## Rh2O3 in R-3c, (0001) surface, 4.6 Å film
r2SCAN results
theoretical E_g (direct): 0.409 eV
experimental value: bulk Rh2O3 (III, Pbca): band gap 1.2 eV

## Ta4Nb2N3 in C2/m
PBEsol results
E_f: -1.08 eV per atom

## Cd4SSe3 in Cm
PET-OMAD-S (machine-learned potential) results
volume: 27.3 Å³/atom

## MgCdZnTe3 in P3m1
PBE results
elastic constant C13: 23.20 GPa
elastic constant C33: 65.06 GPa
elastic constant C44: 12.80 GPa

## Zn2SeTe in R3m
HSE06 results
theoretical E_g (direct): 1.522 eV
experimental value: ZnSe0.5Te0.5 (alloy, F-43m): band gap 2.12 eV

## GeSi7 in P3m1, neutral Si interstitial, 32-atom cell
PBEsol results
theoretical E_LUMO − E_HOMO: 0.000 eV

## ilmenite-type LiTaO3
PBE results
theoretical electronic band gap: 4.41 eV
experimental value: LiTaO3 (R3c): band gap 4.5 eV (UV absorption edge)

## Li2AgSn(110) surface in F-43m, 4.7 Å slab
r2SCAN+rVV10 results
theoretical electronic band gap: 0.00 eV

## Cd5STe4(11-20) surface in R3m, 6.9 Å slab
SCAN results
remark: doubtful: it includes the strain energy of another functional's geometry
surface energy: 0.28 J/m²

## Rb2Zn3GeAs4 in C222
r2SCAN results
electronic density of states near the Fermi level (within about 0.4 eV): 0.096 states/eV per atom

## zinc-blende GaSb in F-43m
PBE results
remark: doubtful: the k-mesh, or the interpolation on it, may be too coarse
isotropic shear modulus μ (Hill approximation): 20.05 GPa
modulus of elasticity (Hill average): 52.24 GPa
elastic constant C11: 67.28 GPa
elastic constant C12: 32.47 GPa
elastic constant C44: 22.04 GPa
Poisson's ratio (Voigt–Reuss–Hill average): 0.302
experimental value: shear modulus 34.2 GPa (isotropic average of measured elastic constants), Young's modulus 85 GPa (polycrystal, 298 K), C11 88.5 GPa (single crystal, 298 K, adiabatic), C12 40.4 GPa (cubic, 298 K), C44 43.24 GPa (single crystal, 293 K, ultrasonic), Poisson's ratio 0.3 (sphalerite)

## full-Heusler NbFe2Al in Fm-3m, W at the Nb position (W_Nb), 1 of 8 replaced
PBE results
lattice parameter along the a axis: 5.899 Å
doped-site bond distance d_avg, averaged over the 8 nearest neighbours: 2.522 Å
ΔV_atom/V_atom: -0.449 %

## CdI2-type PtSe2, freestanding sheet, number of layers: 1
LDA results
electron affinity χ: 4.63 eV

## Hf9Ta3In10 in C2/m
PBE results
D_calc: 11.31 g/cm3
average nearest-neighbor distance ⟨d_NN⟩: 2.957 Å
lattice parameter along the a axis: 16.86 Å
cell length b: 9.742 Å
c lattice constant: 5.895 Å
conventional-cell β: 90.37 degrees

## YSc2Al2N5 in C2/m
PBEsol results
hole effective mass (harmonic mean over directions): 0.418 m0

## BaSrHfZrO6 in I-4
PBE results
D_calc: 6.769 g/cm3
average nearest-neighbor distance ⟨d_NN⟩: 2.222 Å
lattice parameter along the a axis: 5.870 Å
c lattice constant: 8.411 Å
average distance from Hf to its 6 nearest neighbors: 2.094 Å
average distance from Zr to its 6 nearest neighbors: 2.114 Å